Simulation summary

HfSi3O8 [Immm] was studied in r²SCAN, where its calculated smallest direct gap equals 4.294 eV.
Mo2SeTe3 [P-6m2] ((0001) in-plane biaxial strain of -0.5%) was studied in PBE0@PBE, where its calculated smallest direct gap equals 1.700 eV.
A sheet of BiInSeTe2 was studied in HSE06@PBE, where its calculated smallest direct gap equals 1.443 eV.
SrSi6N8 [Imm2] was studied in HSE06@PBE, where its calculated smallest direct gap equals 4.934 eV.
Ca2ZrTiO6 [Fm-3m] was studied in LDA, where its calculated smallest direct gap equals 2.377 eV.
Measurements on unstrained CuBr (zincblende, F-43m) find a band gap of 2.99 eV. Within GFN1-xTB (tight binding), CuBr [P63mc] (on the lattice of CuCl) is found to have a calculated smallest direct gap of 2.446 eV.
Within LDA, thortveitite (Sc2Si2O7) is found to have a calculated smallest direct gap of 4.386 eV.
defect stannite ZnGa2S4 was studied in vdW-DF2, where its calculated smallest direct gap equals 2.072 eV.
In the lab, SrTiO3 (Pm-3m) shows a smallest direct gap of 3.75 eV (cubic perovskite). cubic perovskite SrTiO3 was studied in B3LYP, where its calculated smallest direct gap equals 3.910 eV.
In experiments on Al0.75Ga0.25N (alloy, wurtzite, P63mc), the band gap is 5.25 eV (film, 300 K, deep-UV photoluminescence). GaAl3N4 [P-43m] (+1.6% biaxial strain in the (001) plane) was studied in HSE06@PBE, where its calculated smallest direct gap equals 4.475 eV.
PbGe2SiTe5 [Cm] was studied in PBE0@PBE (remark: doubtful: the step to a band edge, which was taken from another method's bands, may not hold here), where its calculated smallest direct gap equals 1.048 eV.
Within GGA-PBE, InGaAl4P6 [P3m1] is found to have a calculated smallest direct gap of 1.493 eV.
Within GLLB-SC, an isolated sheet of GeSe (biaxial strain ε_∥ = -1%) is found to have a calculated smallest direct gap of 1.758 eV.
Experimentally, GaP0.5As0.5 (alloy, F-43m) has a smallest direct gap of 2.04 eV (polycrystal, 1e+17 carriers per cm³, 300 K, electroreflectance). Within RPBE, Ga2PAs [R3m] is found to have a calculated smallest direct gap of 0.554 eV.
YCdInO4 [R3m] was studied in HSE, where its calculated smallest direct gap equals 2.529 eV.
HfP2S6 [Fdd2] ((001) in-plane biaxial strain of +0.5%) was studied in HSE06@PBE, where its calculated smallest direct gap equals 3.478 eV.
Within GW (G0W0@PBE), cubic PbTiO3 is found to have a calculated smallest direct gap of 2.847 eV.
In experiments on unstrained NaI (Fm-3m), the band gap is 5.8 eV. Within HSEsol, NaI [Fm-3m] (-4.5% uniaxial strain along [111]) is found to have a calculated smallest direct gap of 4.477 eV.
A sheet of TiBr2 (+2.4% uniaxial strain along a shortest lattice vector, other dimensions held) was studied in LDA (remark: doubtful: the gap is so narrow that the bands may be crossed or inverted), where its calculated smallest direct gap equals 0.263 eV.
In experiments on unstrained AlN (P63mc), the band gap is 6.19 eV (7 K). wurtzite AlN [P63mc] (+1% biaxial strain in the (0001) plane) was studied in GGA-PBEsol, where its calculated smallest direct gap equals 3.941 eV.
Within LDA, GeHfO4 [Cmmm] (same cell size and shape as GeTiO4) is found to have a calculated smallest direct gap of 1.824 eV.
Within MS2, Ba4CaO5 [I4/mmm] is found to have a calculated smallest direct gap of 2.358 eV.
Within HSE, β-AgBiSe2 is found to have a calculated smallest direct gap of 1.355 eV.
Within GGA-PBEsol, Li2ZrWO6 [R3] is found to have a calculated smallest direct gap of 3.252 eV.
In the lab, Ba2In2O5 (Ima2) shows an optical gap of 2.94 eV (at an unstated temperature, by diffuse reflectance spectroscopy, on a polycrystal). brownmillerite Ba2In2O5 was studied in HSE06@PBE, where its calculated smallest direct gap equals 2.282 eV.
Ge8SSe7 [Pm] (uniaxial strain ∥ [010]: +2.4%, transverse dimensions constant) was studied in HSE06@PBE, where its calculated smallest direct gap equals 1.497 eV.
In experiments on Na2Nb4O11 (C2/c), the band gap is 3.6 eV (powder). Within PBE0, Na2Nb4O11 [C2/m] is found to have a calculated smallest direct gap of 4.971 eV.
An isolated sheet of In3GaTe4 (biaxial strain ε_∥ = +1.5%) was studied in HSE06@PBE, where its calculated smallest direct gap equals 1.659 eV.
Zn2GaSc3O8 [R-3m] (same cell size and shape as Zn2GaAl3O8) was studied in HSEsol, where its calculated smallest direct gap equals 5.464 eV.
An isolated sheet of W2MoTe2SSe3 (biaxial strain ε_∥ = +1.5%) was studied in GGA-PBE, where its calculated smallest direct gap equals 1.226 eV.
Within GGA-PBE, Ti2N2O [Cmc21] ((010) in-plane biaxial strain of +1.5%) is found to have a calculated smallest direct gap of 2.194 eV.
CdHgSSe [R3m] ((0001) in-plane biaxial strain of -1.5%) was studied in vdW-DF-cx (remark: doubtful: the gap is so narrow that the bands may be crossed or inverted), where its calculated smallest direct gap equals 0.022 eV.